DFT results

Calculations on Ba6BiB3S12 (P2_1/c) with HSEsol yield a lattice constant a of 12.807 Å, a lattice constant b of 20.935 Å, a lattice constant c of 8.325 Å and a cell angle β of 101.64 degrees. Experiment gives CdTe (F-43m) a band gap of 1.59 eV (single crystal, 0 K, band-edge photoluminescence). With r2SCAN0, we obtain for zinc-blende CdTe (F-43m) (on the r2SCAN+rVV10 structure) a theoretical least direct gap of 2.47 eV. As measured, Cu2GeS3 (Cc) has a band gap of 1.59 eV (exciton photoluminescence). With DFT-HSE06, we obtain for monoclinic copper germanium sulfide (structure from r2SCAN relaxation) a theoretical band gap of 1.20 eV. With DFT-PBE, we obtain for bis-boronic acid (P2_1/c) (remark: it relaxed far from the starting structure) a lattice constant a of 9.119 Å, a lattice constant b of 7.673 Å, a lattice constant c of 8.398 Å and a cell angle β of 128.22 degrees. When InPS4 (I-4) is measured, a = 5.623 Å (tetragonal). Calculations on InPS4 (I-4) with HSE06+D3 yield a lattice constant a of 5.526 Å and a lattice constant c of 9.073 Å. Measurements on RhSi (P21/c) find a volume of 13.04 Å³/atom (diffraction). Calculations on rhodium silicide (P2_1/c) with r2SCAN+rVV10 yield a volume of 13.1 Å³/atom. Measurements on PbTe (Fm-3m) find a band gap of 0.3 eV (approximate). With r2SCAN0, we obtain for rock salt lead telluride (cell and ions relaxed in r2SCAN+rVV10) a theoretical band gap of 1.90 eV. Experiment gives KO2 (I4/mmm) a formation enthalpy of -284.9 kJ/mol (298.15 K). With PBE+D3, we obtain for tetragonal potassium superoxide a formation energy of -0.95 eV/atom. In experiments on SnSe (Pnma), the smallest direct gap is 1.2 eV (orthorhombic, 300 K). Calculations on α-tin monoselenide (Pnma) (cell and ions relaxed in r2SCAN+rVV10) with G0W0@r2SCAN yield a theoretical least direct gap of 1.52 eV. Experimentally, La10OSe14 (I41/acd) has a volume of 26.70 Å³/atom (293 K, diffraction). Calculations on La10OSe14 (I4_1/acd) with DFT-HSE06 yield a volume of 26.8 Å³/atom. Measurements on Ru2MnGe (Fm-3m) find a = 5.985 Å (L21, 298 K). Calculations on Ru2MnGe (Fm-3m) with BEEF-vdW yield a lattice constant a of 6.023 Å. In experiments on Ag8GeS6 (Pna21), a = 15.149, b = 7.476, c = 10.589 Å (diffraction, on the paper's own axes). With MS2, we obtain for argyrodite Ag8GeS6 (remark: it relaxed far from the starting structure) a lattice constant a of 15.016 Å, a lattice constant b of 7.485 Å and a lattice constant c of 10.497 Å.